* chalcopyrite copper gallium disulfide: OFR2 V/N 18.4 Å3/atom [experiment: volume 18.72 Å³/atom (diffraction)]